TaRuCo$_2$ [I4/mmm] by r²SCAN+SOC -> density of electronic states g(E) within roughly 0.4 eV on either side of the Fermi level 0.925 states/eV per atom
HfZrNb4Al8 [P4/mmm] by r2SCAN -> crystallographic density D$_x$ 5.835 g/cm³, average nearest-neighbor distance 2.682 Å, lattice parameter along the a axis 6.710 Å, c lattice constant 5.417 Å, mean bond length at the Zr site for 4-fold coordination 2.897 Å, mean bond length at the Hf site for 4-fold coordination 2.891 Å
GaAl5Sb6 [Pmm2], Si substituting for Al (site 2 of 3), 1 in 10 by r2SCAN -> lattice parameter along the a axis 4.389 Å, cell length b 13.14 Å, c lattice constant 6.139 Å, average distance from the dopant site to its 4 nearest neighbors 2.669 Å, relative change in mean atomic volume 0.191 %
Cu$_2$InSi [P2$_1$/m], (001) surface plane, film 12.5 angstroms in thickness by PBEsol -> density of electronic states g(E) within roughly 0.2 eV on either side of the Fermi level 0.357 states/eV per atom
PbRu$_2$O$_6$ [P-31m], neutral antisite lead on the ruthenium sublattice ($\mathrm{Pb_{Ru}}$), supercell size: 27 atoms by OFR2 (remark: doubtful: a missing or small moment may come from starting with too little spin, or none) -> total magnetization of the cell 0.017 μ_B, largest atomic spin magnetic moment 0.006 μ_B
PtPdTe$_4$, (110)-cut slab, roughly 12 angstroms thick, using the ordered phase's crystallographic axes by PBEsol -> work function Φ 4.78 eV
Ag$_2$ClBr [Fmm2], (100) surface plane, film 16.8 angstroms in thickness by N12-SX (remark: doubtful: it includes the strain energy of another functional's geometry) -> surface energy σ 0.06 J/m2
MgNb$_2$S$_4$ [Pnnm], neutral hydrogen in an interstitial position ($\mathrm{H_{i}}$), 28-atom supercell, referenced to the pure elements by HSE06 (remark: doubtful: it includes the strain energy of another functional's geometry) -> defect formation enthalpy ΔH$_f$ 1.29 eV
In$_2$GaTe$_3$ [C2/m] by MACE-MPA-0 (machine-learned potential) -> formation energy -0.30 eV/atom
Mg2NiBr6 [C2/m] by r2SCAN -> largest atomic spin magnetic moment 1.552 μ_B
Sn2Ge3C [P3m1] by r2SCAN -> density of electronic states g(E) within roughly 0.2 eV on either side of the Fermi level 0.094 states/eV per atom
BaCaAg$_2$As$_2$ [P-3m1], gold incorporated on the silver sublattice ($\mathrm{Au_{Ag}}$), on 1 of 8 sublattice sites by r²SCAN+rVV10 (remark: doubtful: it includes the strain energy of another functional's geometry) -> substitution energy -0.32 eV
hexagonal germanium(IV) oxide, cadmium incorporated on the germanium sublattice ($\mathrm{Cd_{Ge}}$), dopant: Cd, 11.1% by CAM-B3LYP (remark: doubtful) -> computed width of the largest electronic gap close to E$_F$ 3.855 eV; vs expt.: undoped GeO2 (hexagonal, quartz type, P3121): band gap 6.6 eV
SC16 gallium monoarsenide [Pa-3], bismuth incorporated on the gallium sublattice ($\mathrm{Bi_{Ga}}$), on 1 of 16 sublattice sites by r2SCAN -> lattice parameter along the a axis 7.024 Å, average distance from the dopant site to its 4 nearest neighbors 2.795 Å, relative change in mean atomic volume 2.665 %
Ti3Bi [C2], neutral Ti vacancy (8-fold site), 32-atom cell by r2SCAN -> mean outward NN displacement Δr around the defect -0.065 Å, largest atomic shift in the host crystal 0.333 Å
Co2 Ge2 Sm1(1 0 1) slab [I4/mmm], 3.7 Å film by MACE-MPA-0 (machine-learned potential) -> surface energy σ 1.60 J/m2
TaRu$_5$Si$_4$ [P4/mmm], (110) surface plane, film 8.2 angstroms in thickness by PBEsol -> work function Φ 4.83 eV
BaCaMg [I4mm], neutral magnesium monovacancy ($\mathrm{V_{Mg}}$), supercell size: 27 atoms by PBEsol -> density of electronic states g(E) within roughly 0.4 eV on either side of the Fermi level 1.155 states/eV per atom
Be$_2$Ge$_2$PSb$_2$As [P1] by PBEsol -> K$_0$ 69 GPa
Fe$_{11}$Co$_5$ [P4/mmm], neutral cobalt monovacancy ($\mathrm{V_{Co}}$) (site 2 of 3), supercell size: 32 atoms by LDA -> density of electronic states g(E) within roughly 0.4 eV on either side of the Fermi level 0.847 states/eV per atom, spin polarization near the Fermi level -22.58 %, total magnetization of the cell 70.8 μ_B, largest atomic spin magnetic moment 2.593 μ_B
α-gallium sesquioxide, germanium incorporated on the oxygen sublattice ($\mathrm{Ge_{O}}$), on 1 of 24 sublattice sites by r²SCAN+rVV10 -> substitution energy 8.94 eV
RbNa$_2$Bi [Fm-3m], (110) surface plane, film 11.3 angstroms in thickness by HISS -> computed energy band gap 0.55 eV
GaAl$_2$As$_2$Sb [Imm2] by PET-OMat-S (machine-learned potential) -> Debye characteristic temperature from elastic data 322.9 K
Ho2SbO2 [I4/mmm] by mBEEF -> total magnetic moment per atom 1.58 Bohr magnetons per atom
BaSrAu$_4$ [P6/mmm], neutral gold monovacancy ($\mathrm{V_{Au}}$), 24-atom supercell, referenced to the pure elements by r²SCAN+D4 -> defect formation enthalpy ΔH$_f$ 1.08 eV
Pb$_3$Sn$_3$SSe$_5$ [P3m1] by r2SCAN -> lattice parameter along the a axis 4.280 Å, c lattice constant 21.23 Å
Pd$_6$Ag$_5$Bi [Cmmm], (010) surface plane, film 6.2 angstroms in thickness by optB88-vdW (remark: doubtful: it includes the strain energy of another functional's geometry) -> surface energy σ 1.32 J/m2
Ta$_3$V$_3$CrGa [R3] by MACE-MPA-0 (machine-learned potential) -> shear sound speed (polycrystalline) 2.325 km/s, Debye characteristic temperature from elastic data 313.6 K
CoCu [R3m], Au substituting for Cu (site 4 of 4), 25% Au by PBEsol -> density of electronic states g(E) within roughly 0.4 eV on either side of the Fermi level 0.887 states/eV per atom, spin polarization near the Fermi level -61.68 %, total magnetization of the cell 6.462 μ_B, largest atomic spin magnetic moment 1.698 μ_B
2H-vanadium(IV) sulfide, free-standing 2D crystal, thickness 1 layer by LDA -> density of electronic states g(E) within roughly 0.2 eV on either side of the Fermi level 0.982 states/eV per atom, largest atomic spin magnetic moment 0.000 μ_B
Au5Ag2In3 [C2/c] by PBEsol -> formation energy -0.11 eV/atom
galena (PbS) [Fm-3m], Mg substituting for Pb, 12.5% Mg by TASK -> computed width of the largest electronic gap close to E$_F$ 1.332 eV, computed energy separation between the highest filled and lowest empty states 1.332 eV; vs expt.: PbS (Fm-3m): band gap 0.29 eV (at 4.2 K, by infrared absorption spectroscopy, on a natural sample)